YbMgSn (P-62m): calculated and measured properties

Lattice constant a
- calculated, r²SCAN: 7.571 Å
- measured: 7.645 Å (powder X-ray diffraction)

Lattice constant c
- calculated, r²SCAN: 4.677 Å
- measured: 4.696 Å (powder X-ray diffraction)